Calculated properties

We ran HSE06 hybrid DFT on In2Al4PSb5 in P3m1 (cell parameters taken from In2Ga4PSb5) and found that its theoretical minimum vertical band gap is 0.281 eV and its median photon energy hν for optical transitions is 4.048 eV.

When KSbF6 in Fm-3m is calculated with SevenNet-0 (machine-learned potential) (remark: without LO-TO splitting), the highest Γ-point phonon frequency is 617 cm⁻¹.

We ran r2SCAN meta-GGA on Mn2Pd4InSb in R-3m and found that its theoretical band gap is 0.00 eV.

We ran r2SCAN meta-GGA on TaW4Cr4 in I4/mmm (-2% biaxial strain in the (001) plane) and found that its average volume per atom is 13.9 Å³ per atom.

When AsSb2Te4 in R-3m is calculated with TM, the DOS near E_F (about ±0.2 eV) is 0.525 states/eV per atom.

We ran LAK on BaSrAgBi in F-43m (-1% equibiaxial strain in (111)) and found that its E_strained − E_unstrained is 1.264 meV atom⁻¹ and its mean in-plane stress (negative in compression) is -0.507 GPa.

We ran PET-OMat-S (machine-learned potential) on Ag2Cu4Al in R3m and found that its Hill-averaged shear modulus G_H is 31.52 GPa, its modulus of elasticity (Hill average) is 86.56 GPa, its elastic stiffness coefficient c11 is 163.6 GPa, its elastic stiffness coefficient c12 is 96.00 GPa, its elastic stiffness coefficient c13 is 79.79 GPa and its elastic stiffness coefficient c33 is 184.0 GPa.

We ran DFT (PBEsol) on cubic ScN (+1.5% equibiaxial strain in (110)) and found that its average volume per atom is 11.4 Å³ per atom. In the lab, unstrained ScN (Fm-3m) shows a volume of 11.39 Å³/atom (diffraction).